Formula & Symmetry & System & Method & Remark & Highest zone-center phonon frequency [cm-1] & experimental value \\
\hline
C$_4$H$_6$I$_2$N$_2$Zn & No. 63 & at a pressure of 1 GPa & SevenNet-0+D3(BJ) (machine-learned potential) & without LO-TO splitting & 3183 & - \\
Ta$_3$W$_3$Cr$_2$ & No. 71 & - & PBEsol & without LO-TO splitting & 308 & - \\
BaCrSe3 & Pm-3m & - & PBEsol & not the ground state; without LO-TO splitting & 176 & - \\
Ni8Cd & I4/mmm & - & PBEsol & without LO-TO splitting & 279 & - \\
Ba2ZnSeO6 & R-3m & - & PET-MAD-S 1.6 (machine-learned potential) & without LO-TO splitting & 675 & - \\
AgNCO & No. 160 & using the NaNCO cell parameters & PBEsol & without LO-TO splitting & 2193 & - \\
LiIBr2 & P63/mmc & - & PET-MAD-S 1.6+D3(BJ) (machine-learned potential) & without LO-TO splitting & 257 & - \\
PtCu6 & R-3 & - & PET-OMat-S (machine-learned potential) & without LO-TO splitting & 222 & - \\
CrMnCo$_4$Al$_2$ & No. 123 & - & PBEsol & without LO-TO splitting & 383 & - \\
NaVBr$_6$ & No. 216 & - & PBEsol & without LO-TO splitting & 210 & - \\
PtNiAg$_2$Al$_6$ & No. 38 & - & PET-OMat-S (machine-learned potential) & without LO-TO splitting & 360 & - \\
CsKGe2As2 & P3m1 & - & PBEsol & without LO-TO splitting & 250 & - \\
Ba2Fe2O5 & P4/mmm & - & PET-OMat-S (machine-learned potential) & not the ground state; without LO-TO splitting & 680 & - \\
NiZnC$_4$N$_4$ & No. 132 & - & PET-OMat-S (machine-learned potential) & without LO-TO splitting & 2255 & highest zone-centre phonon 2214 cm⁻¹ (powder, Raman spectroscopy) \\
IrCo$_3$Ni$_2$ & No. 38 & - & SevenNet-0 (machine-learned potential) & without LO-TO splitting & 275 & - \\
PbTa$_6$C$_3$Ge$_4$ & No. 160 & - & PET-MAD-S 1.6 (machine-learned potential) & without LO-TO splitting & 773 & - \\
PbZn$_2$O$_3$ & No. 71 & - & SevenNet-0 (machine-learned potential) & without LO-TO splitting & 476 & - \\
Sc$_5$Zn$_4$Al & No. 123 & - & PET-MAD-S 1.6 (machine-learned potential) & without LO-TO splitting & 284 & - \\
Ba$_3$GaO & No. 221 & - & WC & without LO-TO splitting & 183 & - \\
TaTiMo$_5$Pd & No. 71 & - & PET-OMat-S (machine-learned potential) & without LO-TO splitting & 270 & - \\
Mg2LiAlSe4 & I-42m & - & PBEsol & without LO-TO splitting & 357 & - \\
ordered KTe$_{0.75}$Se$_{0.25}$ & No. 6 & - & PET-OMat-S (machine-learned potential) & without LO-TO splitting & 178 & - \\
LaY$_2$O$_4$I & No. 123 & - & MACE-MPA-0 (machine-learned potential) & without LO-TO splitting & 518 & - \\
PtCo8 & I4/mmm & - & PET-OMat-S (machine-learned potential) & without LO-TO splitting & 265 & - \\